First-principles data

[G₀W₀@PBE] NaInO2 (R-3m), based on the r2SCAN crystal structure: calculated band gap = 3.86 eV; vs measured: band gap 3.9 eV (rhombohedral delafossite, powder, diffuse reflectance spectroscopy)
[an optimally tuned hybrid with spin-orbit coupling] hexagonal InGaO3 (P63/mmc), on the r2SCAN structure: calculated band gap = 3.99 eV; vs measured: InGaO3 (β-Ga2O3 type, C2/m): band gap 3.3 eV (approximate)
[LC-ωPBE] monoclinic TlGaSe2 (C2/c), structure from r2SCAN with the rVV10 vdW correction: calculated band gap = 5.87 eV; vs measured: band gap 1.93 eV (indirect)
[B3LYP] tetragonal KO2 (I4/mmm): calculated band gap = 2.45 eV
[CAM-B3LYP] Zn2Mo3O8 (P63mc), DFT+U geometry obtained with the r2SCAN functional: calculated band gap = 6.06 eV; vs measured: band gap 1.75 eV (polar hexagonal A2Mo3O8 (kamiokite type), single crystal, optical transmittance)
[vdW-DF-cx] rock-salt BaS (Fm-3m): calculated band gap = 2.11 eV; vs measured: band gap 3.78 eV (rock salt, indirect)
[DD-r2SCANH with spin-orbit coupling] ceria (CeO2) (Fm-3m), on the r2SCAN structure: calculated band gap = 3.44 eV; vs measured: band gap 3.2 eV (fluorite, single crystal, UV-visible absorption)
[PBE] AlN (F-43m): calculated band gap = 3.31 eV; vs measured: band gap 5.34 eV (zinc blende, indirect)
[G₀W₀@r2SCAN, plus r2SCAN's shift by spin-orbit coupling] GaAs, based on the r2SCAN crystal structure: calculated band gap = 1.35 eV; vs measured: band gap 1.43 eV (zincblende)
[PBEsol] CdI2-type TiTe2: calculated band gap = 0.00 eV; vs measured: band gap 0 eV (metallic, no gap)
[PBEsol] Ba2YInTe5 (Cmc21): calculated band gap = 0.64 eV; vs measured: band gap 1.36 eV (powder, diffuse reflectance)
[HISS] cubic BaSnO3 (Pm-3m), on the r2SCAN structure: calculated band gap = 3.60 eV; vs measured: band gap 3.1 eV (perovskite)
[r2SCAN0] Cs2AgBiBr6 double perovskite: calculated band gap = 3.07 eV; vs measured: band gap 1.95 eV (double perovskite)
[HSEsol] AlAs: calculated band gap = 1.99 eV; vs measured: band gap 2.16 eV
[DD-r2SCANH with spin-orbit coupling] CaI2 (P-3m1), on the r2SCAN+rVV10 structure: calculated band gap = 5.42 eV; vs measured: band gap 6.0 eV
[mBJ] NdTe2 (P4/nmm), structure from r2SCAN with the rVV10 vdW correction (remark: 4f levels left out): calculated band gap = 0.00 eV; vs measured: band gap 0.48 eV
[QSGW with the vertex] Na3MoO4Cl (P4/nmm), based on the r2SCAN crystal structure: calculated band gap = 8.21 eV
[BEEF-vdW] HgCl2 (Pnma) (remark: it relaxed far from the starting structure): calculated band gap = 3.05 eV; vs measured: band gap 4.4 eV
[r2SCAN with spin-orbit coupling] Ru2Ge3 (P-4c2), based on the r2SCAN crystal structure: calculated band gap = 0.46 eV; vs measured: band gap 0.34 eV (tetragonal high-temperature phase, high-temperature phase, gap derived from resistivity, resistivity vs temperature)
[B3LYP] rhombohedral perovskite CsGeCl3 (remark: it relaxed far from the starting structure): calculated band gap = 4.02 eV
[revTPSS] monoclinic NaNiO2: calculated band gap = 0.00 eV
[PBE0] BaTm2ZnO5 (Pnma) (remark: 4f levels left out): calculated band gap = 5.48 eV
[HSE06+D3] Hg3Se2Br2 (C2/m): calculated band gap = 2.26 eV; vs measured: band gap 2.22 eV (direct)
[G₀W₀@r2SCAN] Cs2TeI6 (Fm-3m), structure from r2SCAN with the rVV10 vdW correction: calculated band gap = 2.27 eV; vs measured: optical gap 1.52 eV (optical)